Simulation summary

AuZr2 (I4/mmm) by r²SCAN => near-Fermi-level density of states (DOS, window half-width ≈ 0.2 eV) 0.439 states/eV per atom
orthorhombic NiGe, -2.4% biaxial strain parallel to (001) by GGA-PBEsol => near-Fermi-level density of states (DOS, window half-width ≈ 0.2 eV) 0.340 states/eV per atom, strain energy 10.41 meV atom⁻¹, average of the two in-plane principal stresses (tension taken as positive) -5.574 GPa
ordered TaSi₀.₅Ge₀.₅ (Pmmm, orthorhombic) by GGA-PBEsol => near-Fermi-level density of states (DOS, window half-width ≈ 0.2 eV) 0.425 states/eV per atom, Fermi velocity averaged over the Fermi surface 7.650 10⁵ m/s
tantalum molybdenum nitride Ta₂MoN₃ (P6̄, hexagonal) by PW91 => near-Fermi-level density of states (DOS, window half-width ≈ 0.2 eV) 0.441 states/eV per atom
Na4CdTl3 (P-4m2) by revPBE => near-Fermi-level density of states (DOS, window half-width ≈ 0.2 eV) 0.304 states/eV per atom
Be₄ReGa intermetallic (F4̄3m, cubic), uniaxially strained by +2% along [111] by GGA-PBEsol => near-Fermi-level density of states (DOS, window half-width ≈ 0.2 eV) 0.519 states/eV per atom, longitudinal stress in uniaxial tension (+) or compression (−) 1.799 GPa
Fe₃Sn intermetallic (P6₃/mmc, hexagonal), AFM stacking of FM (0001) layers by GGA-PBEsol => near-Fermi-level density of states (DOS, window half-width ≈ 0.2 eV) 1.010 states/eV per atom, maximum atom-resolved spin moment 1.976 Bohr magnetons, relative energy vs. the run started from ferromagnetic order 160.8 meV per Fe atom [expt.: Fe3Sn (P63/mmc): ordered moment 2.27 μB (single crystal, for Fe, 2 K, SQUID saturation magnetisation per Fe)]
Pt4GeSi (P-6m2), at 6 GPa by GGA-PBEsol => near-Fermi-level density of states (DOS, window half-width ≈ 0.2 eV) 0.482 states/eV per atom
TiWZn₆ intermetallic (P4/mmm, tetragonal), +1% biaxial strain parallel to (001) by vdW-DF2 => near-Fermi-level density of states (DOS, window half-width ≈ 0.2 eV) 0.420 states/eV per atom, strain energy 1.562 meV atom⁻¹, average of the two in-plane principal stresses (tension taken as positive) 1.383 GPa
silver indium tin antimonide Ag₃In₃SnSb (Pm, monoclinic) by GGA-PBE => near-Fermi-level density of states (DOS, window half-width ≈ 0.2 eV) 0.367 states/eV per atom
TlGaSeTe (R3m, rhombohedral) by DFT-LDA => near-Fermi-level density of states (DOS, window half-width ≈ 0.2 eV) 0.102 states/eV per atom
ruthenium palladium aluminum iodide RuPd₄AlI₂, 2D sheet by rSCAN => near-Fermi-level density of states (DOS, window half-width ≈ 0.2 eV) 0.707 states/eV per atom
HfTiSiGe (Pm), -3% biaxial strain in the (001) plane, other dimensions held by GGA-PBEsol => near-Fermi-level density of states (DOS, window half-width ≈ 0.2 eV) 0.315 states/eV per atom, average of the two in-plane principal stresses (tension taken as positive) -12.24 GPa
ZnAl₂CGe (P3m1, trigonal) by GGA-PBE => near-Fermi-level density of states (DOS, window half-width ≈ 0.2 eV) 0.405 states/eV per atom
merenskyite (PdTe₂), at p = 6 GPa by revPBE => near-Fermi-level density of states (DOS, window half-width ≈ 0.2 eV) 0.461 states/eV per atom, Fermi velocity averaged over the Fermi surface 7.095 10⁵ m/s
niobium titanium silicide NbTiSi₂ (Cmmm, orthorhombic) by r²SCAN (remark: doubtful) => near-Fermi-level density of states (DOS, window half-width ≈ 0.2 eV) 0.457 states/eV per atom